DFT results

PBEsol run on tetragonal palladium monoxide in P4_2/mmc, No. 131, at 10 GPa finished: C44 = 20.17 GPa, ν_VRH = 0.436, v_L (polycrystal) = 5.571 km/s, speed of sound (shear waves, polycrystal) = 1.880 km/s, Debye temperature Θ_D from the average sound velocity = 280.6 K
PET-MAD-S 1.6 (machine-learned potential) run on HfZr3N4 in P-6m2 finished: C44 = 144.4 GPa, ν_VRH = 0.209, v_L (polycrystal) = 7.214 km/s, speed of sound (shear waves, polycrystal) = 4.375 km/s, Debye temperature Θ_D from the average sound velocity = 630.4 K
PW91 run on HfSiC2 in P-4m2, No. 115 finished: C44 = 27.18 GPa, ν_VRH = 0.378, v_L (polycrystal) = 5.594 km/s, speed of sound (shear waves, polycrystal) = 2.481 km/s, Debye temperature Θ_D from the average sound velocity = 352.2 K
MACE-MPA-0 (machine-learned potential) run on TiCuAl in I4mm, No. 107 finished: C44 = 99.43 GPa, ν_VRH = 0.281, v_L (polycrystal) = 6.373 km/s, speed of sound (shear waves, polycrystal) = 3.515 km/s, Debye temperature Θ_D from the average sound velocity = 479.6 K
PET-OMat-S (machine-learned potential) run on InAl2P2As in I-4m2 finished: C44 = 49.78 GPa, ν_VRH = 0.267, Vickers hardness (empirical model) = 5.785 GPa, v_L (polycrystal) = 5.782 km/s, speed of sound (shear waves, polycrystal) = 3.259 km/s, Debye temperature Θ_D from the average sound velocity = 377.1 K
MACE-MPA-0 (machine-learned potential) run on HfZrTi2N4 in P4/mmm finished: C44 = 104.0 GPa, ν_VRH = 0.285, v_L (polycrystal) = 7.361 km/s, speed of sound (shear waves, polycrystal) = 4.037 km/s, Debye temperature Θ_D from the average sound velocity = 603.5 K
PET-OMAD-S (machine-learned potential) run on Hf2NbCN2 in I4mm, No. 107 finished: C44 = 121.0 GPa, ν_VRH = 0.249, v_L (polycrystal) = 6.279 km/s, speed of sound (shear waves, polycrystal) = 3.632 km/s, Debye temperature Θ_D from the average sound velocity = 534.0 K
PBEsol run on zinc-blende InP in F-43m, at 6 GPa finished: C44 = 43.20 GPa, ν_VRH = 0.350, v_L (polycrystal) = 5.118 km/s, speed of sound (shear waves, polycrystal) = 2.456 km/s, Debye temperature Θ_D from the average sound velocity = 287.0 K [lab value: InP (F-43m) at ambient pressure: C44 = 46 GPa, longitudinal speed of sound = 5.16 km/s, Debye temperature = 420 K; InP (zincblende, F-43m): Poisson's ratio = 0.369 (300 K, stress and strain within {111} plane; derived from measured elastic constants, ultrasonic wave velocity); InP (zincblende, F-43m) at ambient pressure: transverse speed of sound = 3.1 km/s (300 K)]
PET-OMAD-S (machine-learned potential) run on rhombohedral elemental antimony, at 2 GPa finished: C44 = 37.50 GPa, ν_VRH = 0.277, v_L (polycrystal) = 3.584 km/s, speed of sound (shear waves, polycrystal) = 1.992 km/s, Debye temperature Θ_D from the average sound velocity = 216.5 K [lab value: Sb (R-3m) at ambient pressure: Poisson's ratio = 0.33 (293 K), longitudinal speed of sound = 3.14 km/s (298 K), Debye temperature = 211 K (low-temperature value); Sb (trigonal, R-3m) at ambient pressure: C44 = 39.6 GPa (single crystal, 298 K); Sb (α-As type, R-3m) at ambient pressure: transverse speed of sound = 1800 m/s, or 1.8 km/s]
PBEsol run on Li2MgIn in Fm-3m, No. 225 finished: C44 = 44.11 GPa, ν_VRH = 0.213
PET-OMAD-S (machine-learned potential) run on GaAlN2 in I-42d finished: C44 = 150.8 GPa, ν_VRH = 0.261, Vickers hardness (empirical model) = 16.11 GPa, v_L (polycrystal) = 8.346 km/s, speed of sound (shear waves, polycrystal) = 4.745 km/s, Debye temperature Θ_D from the average sound velocity = 707.7 K
PBEsol run on B2 CoAl in Pm-3m finished: C44 = 155.0 GPa, ν_VRH = 0.246, v_L (polycrystal) = 7.479 km/s, speed of sound (shear waves, polycrystal) = 4.342 km/s, Debye temperature Θ_D from the average sound velocity = 640.8 K [lab value: Debye temperature = 630 K (calorimetric, adiabatic low-temperature calorimetry)]